At the PBE+D3(BJ) level, a sheet of CdCl2 (two layers, parallel, Cl over a deeper Cl) shows a lattice constant a of 3.849 Å, an average nearest-neighbour interatomic distance of 2.653 Å, a thickness d from the bottommost to the topmost atom of 8.777 Å and a distance between the centres of the two layers of 5.871 Å.
At the rVV10 level, a free-standing 2D crystal of GeGaSbTe₄ (two layers, parallel, Te over Sb) shows a lattice constant a of 4.165 Å, an average nearest-neighbour interatomic distance of 2.916 Å, a thickness d from the bottommost to the topmost atom of 25.01 Å and a distance between the centres of the two layers of 13.90 Å.
According to rev-vdW-DF2, a free-standing 2D crystal of GeBiSbTe₄ has a lattice constant a of 4.271 Å, an average nearest-neighbour interatomic distance of 3.000 Å and a thickness d from the bottommost to the topmost atom of 11.24 Å.
At the PBE+D3(BJ) level, a free-standing 2D crystal of MoSTe (two layers, parallel, Te over S) shows a lattice constant a of 3.318 Å, an average nearest-neighbour interatomic distance of 2.515 Å, a thickness d from the bottommost to the topmost atom of 10.45 Å and a distance between the centres of the two layers of 7.061 Å.
At the DFT-PBEsol level, Ba₂TiSnO₆ (P4/mmm) shows a lattice constant a of 4.060 Å, a c-axis length of 8.086 Å, a crystallographic density Dx of 6.694 g/cm3, an average nearest-neighbour interatomic distance of 2.164 Å and an average distance d_avg from Ba to the 12 nearest atoms of 2.867 Å.
At the PBE+D3(BJ) level, a free-standing 2D crystal of tungsten disulfide (two layers, parallel, S over S) shows a lattice constant a of 3.156 Å, an average nearest-neighbour interatomic distance of 2.409 Å, a thickness d from the bottommost to the topmost atom of 9.836 Å and a distance between the centres of the two layers of 6.682 Å.
According to r2SCAN+D3(BJ), a free-standing 2D crystal of Sb₂Se₂Te (two layers, parallel, Se over Te) has a lattice constant a of 4.103 Å, an average nearest-neighbour interatomic distance of 2.871 Å, a thickness d from the bottommost to the topmost atom of 16.97 Å and a distance between the centres of the two layers of 9.848 Å.
According to DFT-PBE, sinoite (disilicon dinitride oxide) has a lattice constant a of 8.998 Å, a lattice parameter b of 5.560 Å, a c-axis length of 4.909 Å, a crystallographic density Dx of 2.709 g/cm3, an average nearest-neighbour interatomic distance of 1.685 Å and an average distance d_avg from Si to the 4 nearest atoms of 1.720 Å. In experiments on Si2N2O (Cmc21), a = 8.872, b = 5.492, c = 4.849 Å (diffraction, on the paper's own axes) and the density is 2.84 g/cm³ (sinoite, calculated from X-ray cell).
According to DFT-PBE, NaTi₂O₃ (P3̄m1) has a lattice constant a of 3.058 Å, a c-axis length of 7.806 Å, a crystallographic density Dx of 4.380 g/cm3, an average nearest-neighbour interatomic distance of 2.150 Å and an average distance d_avg from Na to the 6 nearest atoms of 2.392 Å.
At the rev-vdW-DF2 level, a sheet of LuTlPI (two layers, parallel, Tl over Lu) shows a lattice constant a of 4.051 Å, an average nearest-neighbour interatomic distance of 2.862 Å, a thickness d from the bottommost to the topmost atom of 13.79 Å and a distance between the centres of the two layers of 8.598 Å.
At the PBE+D3(BJ) level, a free-standing 2D crystal of tin disulfide (two layers, turned 180°, S over S) shows a lattice constant a of 3.654 Å, an average nearest-neighbour interatomic distance of 2.579 Å, a thickness d from the bottommost to the topmost atom of 9.579 Å and a distance between the centres of the two layers of 6.611 Å.
According to DFT-PBEsol, ordered In₀.₇₅Ga₀.₂₅P (R3m) has a lattice constant a of 4.076 Å, a c-axis length of 40.03 Å, a crystallographic density Dx of 4.653 g/cm3, an average nearest-neighbour interatomic distance of 2.469 Å and an average distance d_avg from P to the 4 nearest atoms of 2.499 Å.
According to DFT-PBE, In2PAs (Pmn21) has a lattice constant a of 4.293 Å, a lattice parameter b of 8.606 Å, a c-axis length of 6.066 Å, a crystallographic density Dx of 4.973 g/cm3, an average nearest-neighbour interatomic distance of 2.605 Å and an average distance d_avg from In to the 4 nearest atoms of 2.631 Å.
At the DFT-r2SCAN level, La₃Sc (Imm2) shows a lattice constant a of 3.725 Å, a lattice parameter b of 11.76 Å, a c-axis length of 6.278 Å, a crystallographic density Dx of 5.575 g/cm3, an average nearest-neighbour interatomic distance of 3.487 Å and an average distance d_avg from Sc to the 12 nearest atoms of 3.627 Å.
According to PBE+D3(BJ), a free-standing 2D crystal of InPN₂ has a lattice constant a of 2.993 Å, an average nearest-neighbour interatomic distance of 1.812 Å and a thickness d from the bottommost to the topmost atom of 3.722 Å.
At the PBE+D3(BJ) level, a sheet of ScSbSeTe2 (two layers, parallel, Se over Te) shows a lattice constant a of 4.084 Å, an average nearest-neighbour interatomic distance of 2.846 Å, a thickness d from the bottommost to the topmost atom of 17.63 Å and a distance between the centres of the two layers of 10.63 Å.
According to PBE+D3(BJ), a free-standing 2D crystal of MoSeTe (two layers, parallel, Se over Te) has a lattice constant a of 3.389 Å, an average nearest-neighbour interatomic distance of 2.599 Å, a thickness d from the bottommost to the topmost atom of 10.79 Å and a distance between the centres of the two layers of 7.291 Å.
At the DFT-PBE level, Mg₃In₃Si₂ (Pm) shows a lattice constant a of 6.732 Å, a lattice parameter b of 4.246 Å, a c-axis length of 6.737 Å, a crystallographic density Dx of 4.297 g/cm3, an average nearest-neighbour interatomic distance of 2.772 Å and a cell angle beta (conventional cell) of 108.2 degrees.
At the PBE+D3(BJ) level, a sheet of Bi2S3 (two layers, turned 180°, S over S) shows a lattice constant a of 3.994 Å, an average nearest-neighbour interatomic distance of 2.775 Å, a thickness d from the bottommost to the topmost atom of 16.79 Å and a distance between the centres of the two layers of 10.14 Å.
According to DFT-PBEsol, ZrNbCN (R3m) has a lattice constant a of 3.186 Å, a c-axis length of 15.67 Å, a crystallographic density Dx of 7.604 g/cm3, an average nearest-neighbour interatomic distance of 2.233 Å and an average distance d_avg from Nb to the 6 nearest atoms of 2.229 Å.
At the DFT-PBE level, Li₂GaSb (Fm3̄m) shows a lattice constant a of 6.750 Å, a crystallographic density Dx of 4.435 g/cm3, an average nearest-neighbour interatomic distance of 2.923 Å and an average distance d_avg from Ga to the 8 nearest atoms of 2.923 Å.
At the DFT-PBEsol level, ordered TiTa₀.₅Nb₀.₅Ru₂ (P4/mmm) (2 + 2 superlattice) (remark: doubtful: differences from other cells or methods may come from unequal k-meshes, smearings or other settings) shows a lattice constant a of 3.052 Å, a c-axis length of 25.36 Å, an average distance d_avg from Nb to the 14 nearest atoms of 2.895 Å and an average distance d_avg from Ta to the 14 nearest atoms of 2.871 Å.
At the DFT-PBE level, rhombohedral lithium niobate (R3c) shows a lattice constant a of 5.186 Å, a c-axis length of 14.00 Å, a crystallographic density Dx of 4.517 g/cm3, an average nearest-neighbour interatomic distance of 1.924 Å and an average distance d_avg from Nb to the 3 nearest atoms of 1.885 Å. As measured, it has a = 5.151, c = 13.867 Å (powder XRD of ground crystal) and a density of 4.65 g/cm³ (single crystal, 298 K).
According to PBE+D3(BJ), 2H-tungsten diselenide has a lattice constant a of 3.279 Å, a c-axis length of 12.79 Å, a crystallographic density Dx of 9.532 g/cm3, an average nearest-neighbour interatomic distance of 2.534 Å and an average distance d_avg from Se to the 3 nearest atoms of 2.534 Å. Experimentally, it has a = 3.3 Å and a density of 9 g/cm³ (hexagonal).
At the DFT-PBEsol level, Zr₃O (P6₃22) shows a lattice constant a of 5.587 Å, a c-axis length of 5.158 Å, a crystallographic density Dx of 6.899 g/cm3, an average nearest-neighbour interatomic distance of 2.251 Å and an average distance d_avg from Zr to the 2 nearest atoms of 2.251 Å. In the lab, Zr3O (P6322) shows a = 5.617, c = 5.185 Å (powder, doped, neutron diffraction).
According to PBE+D3(BJ), a sheet of PtS2 (two layers, parallel, S over S) has a lattice constant a of 3.537 Å, an average nearest-neighbour interatomic distance of 2.389 Å, a thickness d from the bottommost to the topmost atom of 8.455 Å and a distance between the centres of the two layers of 5.974 Å.
At the DFT-PBEsol level, ordered TiSi₀.₇₅Ge₀.₂₅ (Pmmm) shows a lattice constant a of 3.614 Å, a lattice parameter b of 4.251 Å, a c-axis length of 7.553 Å, a crystallographic density Dx of 4.986 g/cm3, an average nearest-neighbour interatomic distance of 2.601 Å and an average distance d_avg from Ti to the 12 nearest atoms of 2.749 Å.
According to PBE+D3(BJ), a free-standing 2D crystal of ordered GaSe₀.₅S₀.₅ (two layers, parallel, S over Se) has a lattice constant a of 3.676 Å, an average nearest-neighbour interatomic distance of 2.409 Å, a thickness d from the bottommost to the topmost atom of 13.17 Å and a distance between the centres of the two layers of 8.447 Å.
According to PBE+D3(BJ), a sheet of InGaSeTe (two layers, turned 180°, Se over Te) has a lattice constant a of 4.034 Å, an average nearest-neighbour interatomic distance of 2.637 Å, a thickness d from the bottommost to the topmost atom of 14.34 Å and a distance between the centres of the two layers of 9.094 Å.
According to DFT-PBE, CoAg (P6̄m2) has a lattice constant a of 2.714 Å, a c-axis length of 4.583 Å, a crystallographic density Dx of 9.475 g/cm3, an average nearest-neighbour interatomic distance of 2.714 Å and an average distance d_avg from Ag to the 12 nearest atoms of 2.745 Å.
At the DFT-PBEsol level, AgAuO (Cmme) shows a lattice constant a of 6.367 Å, a lattice parameter b of 7.594 Å, a c-axis length of 4.242 Å, a crystallographic density Dx of 10.39 g/cm3, an average nearest-neighbour interatomic distance of 2.034 Å and an average distance d_avg from Ag to the 2 nearest atoms of 2.106 Å.
According to PBE+D3(BJ), a free-standing 2D crystal of indium monosulfide (two layers, turned 180°, S over In) has a lattice constant a of 3.874 Å, an average nearest-neighbour interatomic distance of 2.534 Å, a thickness d from the bottommost to the topmost atom of 13.29 Å and a distance between the centres of the two layers of 8.107 Å.